DFT results

Q: What does PBEsol give for InVO4 [Cmcm]?
A: The magnetic moment is 0.00 μ_B/atom.

Task: estimate the r²SCAN result for Fe2La5B6 [R-3m].
Answer: maximum magnetic moment on an individual atom 1.93 Bohr magnetons, saturation magnetisation μ_0M_s 0.00 T, absolute spin polarisation at the Fermi level 0.0 % and energy change from FM to the most stable non-FM ordering -77 meV per magnetic atom

Task: estimate the PET-OMat, harmonic (on a structure that the potential relaxed and DFT didn't) result for NbS2 [P-3m1].
Answer: lowest Γ-point optical phonon frequency from a machine-learned potential (negative if imaginary) 187 cm^-1, ML-potential frequency of the top Gamma-point phonon excluding the LO shift 372 cm^-1, lowest vibrational wavenumber among modes that double the unit cell (machine-learned force field, negative when imaginary) 21 cm^-1 and upper limit of the phonon spectrum predicted by an ML potential 382 cm^-1
Experiment gives NbS2 (3-layer polytype, R3m) a highest zone-centre phonon of 450 cm⁻¹ (Raman spectroscopy).

Q: What does LDA give for UPS [P4/nmm]?
A: The formation energy is -1.18 eV per atom.

Task: estimate the PBEsol, harmonic result for Sr2ClF3 [P-3m1].
Answer: softest optical mode frequency at q = 0 in GGA-PBEsol (negative if unstable) 96 cm^-1, highest Γ-point phonon frequency without LO-TO splitting (PBEsol) 345 cm^-1, lowest cell-doubling zone-boundary phonon frequency from PBEsol (imaginary frequencies given as negative) 28 cm^-1, most negative phonon frequency (PBEsol, 0 if no imaginary modes) -36 cm^-1 and maximum lattice vibrational frequency at the PBEsol level 399 cm^-1

Task: estimate the r²SCAN result for NiK4O4 [I-42m] (remark: the magnetic order is undecided).
Answer: magnetic moment 0.00 μ_B/atom

Q: What does HSEsol give for CdNa2SiS4 [I-4]?
A: The volume per atom is 23.7 Å³/atom.

Task: estimate the r2SCAN+U result for Mn2GeRuO6 [R-3].
Answer: formation energy -1.76 eV per atom